With DFT (PBE), we obtain for C15 NaAu₂ (-1.5% equibiaxial strain in (001)) a volume of 20.6 Å3/atom. In experiments on unstrained NaAu2 (Fd-3m), the volume is 20.16 Å³/atom (diffraction).
Calculations on HfZrSnSe₆ (space group #156) with SevenNet-0 (machine-learned potential) yield a volume of 24.9 Å3/atom.
With vdW-DF, we obtain for Ba3WSe6 (space group Fm-3m) a volume of 35.3 Å3/atom.
Calculations on TaZrCN (space group #156) (uniaxial [11̄00] strain of -2.4%) with DFT (PBE) yield a volume of 11.8 Å3/atom.
With SevenNet-l3i5 (machine-learned potential), we obtain for WMoCuAl₅ (space group #123) a volume of 14.8 Å3/atom.
With DFT-LDA, we obtain for BaSrHfTiO6 (space group Pmm2) a volume of 12.9 Å3/atom.
With PBE+D3(BJ), we obtain for HfPt₂S₆ (space group #12) a volume of 19.3 Å3/atom.
With DFT (PBEsol), we obtain for TaVO₅ (space group #11) (uniaxial [100] strain of +0.5%) a volume of 12.9 Å3/atom. Measurements on unstrained TaVO5 (Pnma) find a volume of 16.19 Å³/atom (diffraction).
Calculations on In2NP (space group P-6m2) with PBE+D3(BJ) yield a volume of 24.3 Å3/atom.
Calculations on Ge3Si (space group C2/m) (-1% biaxial strain in the (001) plane) with GFN1-xTB (tight binding) yield a volume of 23.4 Å3/atom.
With MACE-MPA-0+D3(BJ) (machine-learned potential), we obtain for Ta₃VO₁₀ (space group #6) a volume of 13.6 Å3/atom.
Calculations on CuAu-ordered Ga2AsP (space group P-4m2) (-3% biaxial strain in the (001) plane) with PBE+D3(BJ) yield a volume of 20.9 Å3/atom.
Calculations on Hf₂ZrC₃ (space group #63) (-2.4% equibiaxial strain in (001)) with PET-OMat-S (machine-learned potential) yield a volume of 12.2 Å3/atom.
With r2SCAN meta-GGA, we obtain for stannite Cu₂CdSnS₄ (space group #121) a volume of 21.2 Å3/atom.
Calculations on ordered AlSe₀.₅S₀.₅ (space group #187) (+1.5% equibiaxial strain in (0001)) with PBE+D3(BJ) yield a volume of 23.4 Å3/atom.
Calculations on RuAg (space group P4/mmm) with r2SCAN meta-GGA yield a volume of 15.4 Å3/atom.
Calculations on zinc-blende CdS (space group #216) with r2SCAN meta-GGA yield a volume of 25.5 Å3/atom. Experimentally, it has a volume of 24.81 Å³/atom (diffraction).
With DFT-LDA, we obtain for Ruddlesden-Popper Sr₂HfO₄ (external pressure of 4 GPa) a volume of 14.2 Å3/atom.
With DFT (PBE), we obtain for Al₂Se₃ (space group #12) a volume of 22.8 Å3/atom. When Al2Se3 (Cc) is measured, the volume is 24.63 Å³/atom (diffraction).
Calculations on Sb₂S₃ (space group #12) with SevenNet-0+D3(BJ) (machine-learned potential) yield a volume of 23.1 Å3/atom. In the lab, Sb2S3 (Pnma) shows a volume of 24.25 Å³/atom (diffraction).
With DFT (PBEsol), we obtain for epsilon-Ti₂N (space group #136) a volume of 12.1 Å3/atom. Measurements on it find a volume of 12.37 Å³/atom (diffraction).
Calculations on W₃Ag (space group #221) with EAM (force field) yield a volume of 17.6 Å3/atom.
Calculations on PbZrO2Se (space group P4/mmm) with PET-OMat-S (machine-learned potential) yield a volume of 19.3 Å3/atom.
With PW91, we obtain for BaLa₂TiO₆ (space group #155) a volume of 18.2 Å3/atom.
Calculations on SbAlPAs (space group R3m) with DFT (PBE) yield a volume of 28.7 Å3/atom.
With DFT-LDA, we obtain for ordered Ta₀.₆Nb₀.₄C (space group #12) (uniaxial [010] strain of +2%) a volume of 11.0 Å3/atom.
With Tersoff (force field), we obtain for ordered Ge₀.₁Si₀.₉ (space group #119) (uniaxial [100] strain of -0.8%) a volume of 20.2 Å3/atom.
Calculations on Li₂CdPb (space group #225) with PET-OMat-S (machine-learned potential) yield a volume of 20.2 Å3/atom. Experiment gives it a volume of 18.71 Å³/atom (diffraction).
With DFT (PBEsol), we obtain for valentinite (Sb₂O₃) a volume of 16.5 Å3/atom. Experimentally, it has a volume of 16.50 Å³/atom (diffraction).
With vdW-DF-C09, we obtain for YSc₂In₂N₅ (space group #107) a volume of 12.6 Å3/atom.
Calculations on GaAlO₃ (space group #155) (-1.2% equibiaxial strain in (101̄0)) with PBE+SOC yield a volume of 9.3 Å3/atom.
Calculations on Tl₃VSe₄ (space group #217) with DFT (PBEsol) yield a volume of 28.1 Å3/atom.